First-principles data

| Crystal | Space group | Functional | Result | expt. |
|---|---|---|---|---|
| Pb(AsF6)F3 | C2/c | optB86b-vdW | mean atomic volume 14.1 Å3/atom | - |
| alpha-Cs3Sb2Cl9 | P-3m1 | r2SCAN+rVV10 | magnetic moment per atom 0.00 μB per atom | - |
| 2H-cadmium iodide | - | HSE06 hybrid DFT | theoretical Eg 3.28 eV | band gap = 3.48 eV (an indirect gap, at 77 K, by optical absorption, on a single crystal) |
| MnBrCl | Pmm2, No. 25 | r2SCAN+rVV10 | energy relative to competing phases 79 meV/atom | - |
| La3Ru7B2 | R-3m, No. 166 | r2SCAN meta-GGA | magnetic moment per atom 0.21 μB per atom | - |
| ZnTe with 20% MgTe, doped with 10^17.9 cm⁻³ P, grown at 750 °C with anion share 0.55 | - | Our DFT code (r2SCAN) | log10 of the p-type carrier density in 1/cm³ 17.67; log₁₀ of the solute saturation concentration in cm⁻³ 19.40; supersaturation Δμ -0.596 eV | - |
| cubic double perovskite Ba2ZnUO6 | - | HSE06 hybrid DFT | theoretical smallest direct gap 3.62 eV | - |
| NdBeSi | P63/mmc | r2SCAN meta-GGA | mean atomic volume 19.3 Å3/atom | - |
| Ga-doped Si (10^19.8 cm⁻³) grown at 1200 °C | - | VASP (PBEsol with hybrid band edges) | log10 of the p-type carrier density in 1/cm³ 19.80; acceptor level above the valence band maximum 0.0431 eV; supersaturation Δμ -0.137 eV | - |
| CsW2P2 | I4/mmm | DFT (PBE) | theoretical Eg 0.00 eV | - |
| CsRb2BN2 | P6_3/mmc, No. 194 | r2SCAN+rVV10 | heat of formation -0.55 eV atom⁻¹ | - |
| O3-NaScO2 | R-3m | G₀W₀@r2SCAN | lowest direct bandgap relative to the fundamental bandgap (one-shot GW from r2SCAN) 0.70 eV | - |